{"compound": "Si(OEt)4 adsorbed on bare NiSi(010), in the setting Pnma, whose b is the shortest axis", "system": "coverage 0.44 per nm², intact", "method": "r²SCAN+rVV10", "remark": "the thin slab distorts; the surface is metastable, as it has a lower form", "q_ads (Bader, net) [e]": -0.10, "change in work function on adsorption (ΔΦ) [eV]": -1.32}
{"compound": "iridium monosilicide (IrSi)", "space_group": "Pnma", "system": "(110)-oriented surface, outer planes as cut: Ir2/Si/Si/Ir2 at depths of 0.0/0.5/0.9/1.4 Å, axes: 5.6 × 3.3 × 6.3 Å", "method": "RPBE//rev-vdW-DF2", "remark": "not checked against measurements", "work function φ [eV]": 4.7, "experiment": "IrSi (Pnma): work function = 5.08 eV (photoemission in UHV)"}
{"compound": "BF3/CoSi2(111) adsorption system, bare substrate with Si-Co-Si trilayer termination", "system": "coverage 0.91 per nm², reacted: split into BF2 (on Co) and F (on Si), 1 B-F bond opened", "method": "vdW-DF2", "remark": "not checked against measurements; other products may be lower", "ΔE_ads, reactive, from the gas phase (exothermic < 0) [eV]": 0.03}
{"compound": "bare Co(0001)", "system": "reaction WCl5 → WCl4* + Cl*, 0.84 nm² cell", "method": "r²SCAN+rVV10", "dTS(W–Cl) of the bond cleaved in the reaction [angstrom]": 2.85, "lower limit of the transition-state imaginary frequency [cm^-1]": 77, "zero-point energy difference between the transition state and the separated reactants [eV]": 0.00}
{"compound": "zinc(II) oxide (ZnO)", "system": "interstitial hydrogen paired with interstitial hydrogen, charge 0, C3v symmetry, local vibrational mode: the 3rd highest of 3, mainly a rattling of the whole H2 molecule", "method": "HSE06 at r²SCAN's lattice", "wave number within the harmonic approximation [cm^-1]": 727}
{"compound": "bare (111) face of copper", "system": "reaction [C5H4N]* + Hf(NMe2)4 → NMe2* + [C5H4N]Hf(NMe2)3* (Hf(NMe2)4 = tetrakis(dimethylamido)hafnium) at a full inhibitor layer of pyridine (bound by pyridine → C5H4N* + ½ H2; 4.7 per nm²), less one molecule per cell,, cell footprint 1.48 nm², gas pressure set to 10 Pa", "method": "transition-state theory on optB88-vdW//r²SCAN+rVV10", "remark": "not checked against measurements; from a constrained structure, not a true saddle; the final products' energy is unknown; with estimated vibrations", "log10 of the site-normalized net reaction rate in s⁻¹ at 150 °C, with competing channels neglected": -13.8, "log10 of the site-normalized net reaction rate in s⁻¹ at 250 °C, with competing channels neglected": -12.2, "log10 of the site-normalized net reaction rate in s⁻¹ at 350 °C, with competing channels neglected": -11.1}
{"compound": "otherwise H-passivated Si(110) surface", "system": "reaction Ge2H6(g) → Ge2H5* + H* (dissociative adsorption) at two bonded surface atoms (bare Si and bare Si), 1.25 nm² slab cell", "method": "HSE06-D3(BJ)//r²SCAN+rVV10 with a ωB97M-V cluster correction", "remark": "r2SCAN+rVV10 missed its lab check on barriers", "ΔE‡ (from the adsorbed state) [eV]": 0.68, "ΔETS with reactants at infinite separation as reference [eV]": 0.08, "overall activation energy, largest rise from any state to a later one [eV]": 0.68}
{"compound": "zero-bias junction of FE Hf0.5Zr0.5O2(001) (Pca2_1) with O-terminated IrO2(100) on both sides", "system": "4 cation planes thick, ordered alloy, rutile IrO2 strained to fit the film, abrupt single-domain model, polarization counted from cubic fluorite, polarity named as it started, at the interface that the polarization points away from", "method": "r²SCAN+rVV10", "remark": "not checked against measurements; the film distorted out of its phase; the film reconstructed here", "surface density of contacts between the film's Zr and the electrode's O [per nm²]": 5.0, "minimum Zr(film)–O(electrode) interatomic distance d_min [angstrom]": 2.12, "average Zr(film)–O(electrode) contact distance [angstrom]": 2.29, "surface density of contacts between the film's Zr and the electrode's Ir [per nm²]": 7.6, "minimum Zr(film)–Ir(electrode) interatomic distance d_min [angstrom]": 2.83, "average Zr(film)–Ir(electrode) contact distance [angstrom]": 3.35}
{"compound": "glassy Ga2O3", "system": "O atom (bonded to 3 Ga; 3.13 Å from the defect) at interstitial H (charge -1; as a hydroxyl; nearest metals Ga at 2.3 Å, Ga at 2.5 Å, Ga at 2.6 Å, Ga at 2.9 Å and Ga at 3.2 Å)", "method": "HSE06 on r²SCAN geometries", "remark": "such values missed their lab check; a learned potential made the glass; metals trap two of the electrons, and in HSE06 such forms are almost never as stable as charge +1; includes a lasting rearrangement of the glass", "¹⁷O NMR quadrupolar coupling parameter C_Q [MHz]": 6.52}
{"compound": "Mo/o-Hf0.5Zr0.5O2/Mo stack in short circuit ((001)-oriented Pca2_1 film, (110)-oriented metal)", "system": "8 cation planes thick, ordered alloy, bcc Mo strained to fit the film, abrupt single-domain model, polarization counted from cubic fluorite, with 1/6 O removed for each outermost cation at its top interface, polarized away from the top interface", "method": "TASK on r²SCAN+rVV10 geometries", "remark": "not checked against measurements", "out-of-plane electric field E_film (negative if opposed to the polarization P) [MV/cm]": -1.5}
{"compound": "elementary step CH3CCH2* → CH3CCH* + H* over the silicon-terminated (021) facet of C49-phase TiSi2 (axis convention a < c < b)", "method": "RPBE//rev-vdW-DF2", "remark": "not checked against measurements", "energy change of the surface reaction, each species adsorbed on its own [eV]": -0.02}
{"compound": "isolated system of one neutral copper atom and one neutral mercury atom", "system": "lowest unrestricted SCF solution located", "method": "scalar-relativistic r²SCAN", "Nα − Nβ at R = 0.35 Å": 3, "Nα − Nβ at R = 0.4 Å": 3, "Nα − Nβ at R = 0.45 Å": 1, "Nα − Nβ at R = 0.5 Å": 1, "Nα − Nβ at R = 0.6 Å": 1, "Nα − Nβ at R = 0.7 Å": 1}
{"compound": "clean α-Al2O3(0001)", "system": "ligand transfer O* + MoF6 → O-MoF5* + F*, which hands F to a top Al atom (originally bonded to 3 O), lateral cell area of 1.37 nm²", "method": "rev-vdW-DF2//r²SCAN+rVV10", "remark": "not checked against measurements", "barrier height measured from the adsorbed state [eV]": 0.00, "saddle-point energy relative to the separated reactants [eV]": -2.05, "overall energy barrier (largest energy rise from any state to any later state) [eV]": 0.00}
{"compound": "e + InCl(OH) → Cl + In(OH)+ + 2e (dissociative ionization, gas phase)", "method": "r²SCAN-D4//ωB97X-D3(BJ)", "remark": "not checked against measurements", "0 K thermochemical limit for the reaction [eV]": 11.16}
{"compound": "C", "space_group": "Fd-3m", "system": "Au on C's site, neutral, 3 unpaired electrons, 1e20 defects/cm³, 300 K, relaxation-time approximation", "method": "HSE06 (partly with r²SCAN force constants) + T-matrix and Boltzmann transport", "remark": "the same calculation in r2SCAN missed its lab check; leaves out scattering by the defect's spin or reorientation; from a small supercell, whose images affect the defect strongly", "ν at 50% cumulative κL [THz]": 13, "MFP below which phonons contribute 50% of the lattice thermal conductivity [nm]": 160}
{"compound": "H_i near the SiO2/Si0.75Ge0.25(001) interface, Si0.75Ge0.25 coherently strained to Si", "system": "site in a-SiO2 at 0.4 Å from interface no. 1, coordinated by 1 Si in the +1 state and by 1 Si in the -1 state", "method": "HISS", "remark": "one site in one model; shallow levels aren't counted; includes a wider rearrangement of the stack", "equilibrium charge state with EF = E_VBM of Si0.75Ge0.25 [e]": 1, "stable charge state at the CBM of Si0.75Ge0.25 [e]": -1}